When PbSnO3 in Pm-3m (on the lattice of PbTiO3) is calculated with GGA-PBE, the calculated smallest direct gap is 3.026 eV. Measurements on unstrained PbSnO3 (Fd-3m) find a band gap of 2.8 eV (powder, UV-vis diffuse reflectance).
When LiAsF6 in R-3 (+1.12% shear strain between [11-20] and [1-100]) is calculated with HSE, the calculated smallest direct gap is 7.558 eV.
When GaAlN<sub>2</sub> in R3m, No. 160 (-0.75% [11-20] uniaxial strain) is calculated with rSCAN, the calculated smallest direct gap is 3.202 eV.
We ran GGA-PBE on HfZrO<sub>4</sub> in P2<sub>1</sub>/c, No. 14 and found that its calculated smallest direct gap is 3.788 eV.
When rock-salt KCl in Fm-3m (at 2 GPa) is calculated with HSE06@PBE, the calculated smallest direct gap is 6.785 eV. As measured, KCl (Fm-3m) at ambient pressure has a band gap of 8.7 eV.
We ran GGA-PBE on GeSi2O6 in C222 (+3% uniaxial strain along [010]) and found that its calculated smallest direct gap is 4.361 eV.
We ran HSE06@PBE on RbLiTa<sub>2</sub>O<sub>6</sub> in Fm-3m, No. 225 (using the CsLiTa<sub>2</sub>O<sub>6</sub> cell parameters) and found that its calculated smallest direct gap is 3.918 eV.
When HfZr3Se8 in Pmm2 is calculated with HSE06@PBE (remark: doubtful: the step to a band edge, which was taken from another method's bands, may not hold here), the calculated smallest direct gap is 1.335 eV.
When Sn<sub>2</sub>HfSiO<sub>8</sub> in Cmm2, No. 35 is calculated with PBE0, the calculated smallest direct gap is 4.554 eV.
We ran HSE06@PBE on HfZr<sub>3</sub>O<sub>8</sub> in I-42m, No. 121 and found that its calculated smallest direct gap is 6.201 eV.
When B-type Sc<sub>2</sub>O<sub>3</sub> (+4.5% strain along [001], no Poisson relaxation) is calculated with GGA-PBE, the calculated smallest direct gap is 3.704 eV. Experimentally, unstrained Sc2O3 (Ia-3) has a band gap of 5.9 eV (single crystal).
We ran HSE06@PBE on fluorite ZrO<sub>2</sub> (pressure: 6 GPa) and found that its calculated smallest direct gap is 5.683 eV. As measured, ZrO2 (monoclinic, P21/c) at ambient pressure has a smallest direct gap of 5.3 eV (electron energy loss spectroscopy).
When beta-quartz SiO<sub>2</sub> is calculated with rSCAN, the calculated smallest direct gap is 6.263 eV. Experiment gives SiO2 (P42/mnm) an optical gap of 8.75 eV (single crystal, 290 K, optical absorption threshold).
We ran GGA-PBEsol on MgCdZnTe<sub>3</sub> in P3m1, No. 156 and found that its calculated smallest direct gap is 0.885 eV.
When Ge<sub>5</sub>Si<sub>9</sub> in R3m, No. 160 (biaxial ε<sub>∥</sub> = +1.5%, (10-10) plane) is calculated with GFN1-xTB (tight binding), the calculated smallest direct gap is 0.739 eV.
We ran r2SCAN+D3(BJ) on SnSi<sub>7</sub>C<sub>8</sub> in P3m1, No. 156 and found that its calculated smallest direct gap is 2.743 eV.